Calculated properties

When AuSn (P63/mmc) is measured, the volume is 22.35 Å³/atom (diffraction).
Q: What does r²SCAN give for AuSn in P6/mmm?
A: The volume is 24 Å³ per atom.

Task: estimate the PBEsol result for IrSbTe in Pmn21 (on the lattice of IrAsTe).
Answer: shear modulus (Hill average) 83.51 GPa, Young's modulus (Hill average) 222.7 GPa, Poisson's ratio (Hill average) 0.334, longitudinal speed of sound in a polycrystal 5.277 km/s and transverse speed of sound in a polycrystal 2.637 km/s

Q: What does r2SCAN+D3(BJ) give for C$_{14}$H$_8$Hg$_2$I$_4$S$_6$ in P-1, triclinic ((001) plane strained biaxially by +2.25%) (remark: doubtful)?
A: The mean electron effective mass is 2.37 electron masses.

Q: What does MACE-MPA-0 (machine-learned potential) give for Ti$_6$C in P-31m, trigonal?
A: The elastic constant C44 is 39.60 GPa, the Poisson's ratio (Hill average) is 0.356, the longitudinal speed of sound in a polycrystal is 6.435 km/s, the transverse speed of sound in a polycrystal is 3.044 km/s and the elastic Debye temperature is 408.9 K.

Q: What does mBJ give for MgAl2O4 in Cmcm?
A: The calculated band gap is 7.0 eV.

Q: What does r²SCAN give for InBi in P4/nmm, tetragonal (-3.6% equibiaxial strain in (100), other strain components zero)?
A: The mean distance to the nearest neighbour is 3.049 Å, the shortest distance from Bi to its first shell of neighbours is 3.049 Å and the longest distance from Bi to its first shell of neighbours is 3.068 Å.

Task: estimate the HSE06 result for Cs$_2$InF$_5$ in P4/mmm, tetragonal ((001) plane strained biaxially by -1.5%).
Answer: lattice constant a 6.663 Å, lattice constant c 4.281 Å, density 4.155 g/cm³, mean distance to the nearest neighbour 2.351 Å, shortest distance from Cs to its first shell of neighbours 3.197 Å and longest distance from Cs to its first shell of neighbours 3.332 Å

Task: estimate the HSE06+D3(BJ) result for C2H5AsO2 in P1 (at 4 GPa).
Answer: volume 9 Å³ per atom

When C2H7N3O2 (P-1) is measured, the volume is 7.98 Å³/atom (293 K, diffraction).
Task: estimate the PET-OMAD-S+D3(BJ) (machine-learned potential) result for C$_2$H$_7$N$_3$O$_2$ in P-1, triclinic.
Answer: volume 8 Å³ per atom

Task: estimate the HSE06 result for Sc$_2$FeZn$_4$Ge$_2$ in I4/mmm, tetragonal (AFM stacking of FM (101) layers) (remark: doubtful: it includes the strain energy of another functional's geometry).
Answer: energy relative to the ferromagnetic start 24.14 meV per Fe atom

Measurements on WSe2 (P63/mmc) at ambient pressure find a volume of 20.15 Å³/atom (diffraction).
Task: estimate the rev-vdW-DF2 result for WSe$_2$ in P-3m1, trigonal (at p = 8 GPa).
Answer: volume 18 Å³ per atom

Task: estimate the PBEsol result for CsRbLi$_2$Br$_4$ in Imm2, orthorhombic ([100]–[010] shear strain: +2.4%) (remark: doubtful).
Answer: hole mass (harmonic mean over directions) 1.130 m_e

Task: estimate the r²SCAN result for TiVGe$_4$ in F222, orthorhombic ((001) plane strained biaxially by +2.4%).
Answer: volume 16 Å³ per atom

Task: estimate the CHGNet 0.3.0 (machine-learned potential) result for WSiO$_4$ in I4$_1$md, tetragonal (ordered, space group I41md).
Answer: volume 10 Å³ per atom

Q: What does SCAN+rVV10 give for FePd$_2$Ni in P2/m, monoclinic?
A: The density of states within about 0.2 eV of the Fermi level is 0.579 states/eV per atom, the mean Fermi velocity is 4.506 10⁵ m/s, the spin polarisation near the Fermi level is -54.49 % and the largest spin moment on one atom is 3.270 μB.

Task: estimate the r²SCAN result for Ti$_8$Fe$_6$IrRh in I4/mmm, tetragonal (remark: doubtful).
Answer: volume 14 Å³ per atom

Q: What does PBEsol give for ZrRuIr2 in P4/mmm?
A: The formation energy is -0.6 eV per atom.

Q: What does PET-OMAD-S (machine-learned potential) give for Ag$_7$Al in I4/mmm, tetragonal?
A: The elastic constant C44 is 50.60 GPa, the Poisson's ratio (Hill average) is 0.347, the longitudinal speed of sound in a polycrystal is 4.066 km/s, the transverse speed of sound in a polycrystal is 1.970 km/s and the elastic Debye temperature is 259.4 K.

Task: estimate the HSE06 result for BaScRhO$_6$ in P-31c, trigonal ((0001) plane strained biaxially by -1%).
Answer: net magnetic moment 0.2 μB per atom

Task: estimate the r²SCAN result for Sc3Co2Al4 in P-6 (spins alternating (0001) planes).
Answer: density of states within about 0.2 eV of the Fermi level 0.437 states/eV per atom, spin polarisation near the Fermi level -11.08 %, largest spin moment on one atom 0.914 μB and energy relative to the ferromagnetic start -14.70 meV per Co atom

Task: estimate the HSE06+BSE result for RbAlS$_2$ in C2/c, monoclinic.
Answer: median energy of the optical transitions 7.044 eV

Task: estimate the HSE06 result for Na$_4$GaBr$_5$ in C2/m, monoclinic (in the unit cell of Na$_4$GaI$_5$).
Answer: mean distance to the nearest neighbour 3.185 Å and mean distance from the Br site to its 6 nearest neighbours 3.263 Å

Q: What does HSE06 give for Mn$_2$AlGaGe$_2$ in Imma, orthorhombic (FM ordering)?
A: The calculated band gap is 0.0 eV.

Task: estimate the SevenNet-0+D3(BJ) (machine-learned potential) result for RbZnCoH6 in P312 (remark: doubtful: it relaxed to a cell whose proportions differ from the given one's by over 8%).
Answer: formation energy -0.2 eV per atom

Task: estimate the MACE-MPA-0 (machine-learned potential) result for Lu6Al2O in Fm-3m (remark: without LO-TO splitting).
Answer: highest zone-center phonon frequency 275 cm⁻¹

Q: What does HSE06 give for In7Te10 in R32 (at 6 GPa)?
A: The calculated band gap is 1.5 eV.

Q: What does LDA give for PdWS2Se2 in C2/m (remark: doubtful: it includes the strain energy of another functional's geometry)?
A: The formation energy is -0.3 eV per atom.

Q: What does r²SCAN give for SrCaPb in Pnma (+3.6% shear strain between [010] and [001])?
A: The mean distance to the nearest neighbour is 3.292 Å, the shortest distance from Sr to its first shell of neighbours is 3.485 Å and the longest distance from Sr to its first shell of neighbours is 4.006 Å.

Task: estimate the HSE06 result for Ti$_5$Pb$_3$ in P6$_3$/mcm, hexagonal.
Answer: density of states within about 0.4 eV of the Fermi level 0.519 states/eV per atom

Task: estimate the PBEsol result for Ag$_2$CuAl$_4$ in R3m, rhombohedral (remark: doubtful).
Answer: density of states within about 0.2 eV of the Fermi level 0.284 states/eV per atom

Task: estimate the PBEsol result for MgZn$_6$Te$_7$ in R3m, rhombohedral ((11-20) plane strained biaxially by +0.75%).
Answer: mean electron effective mass 0.09 electron masses

Task: estimate the PBEsol result for YFeO$_3$ in Imma, orthorhombic (remark: doubtful).
Answer: formation energy -2.5 eV per atom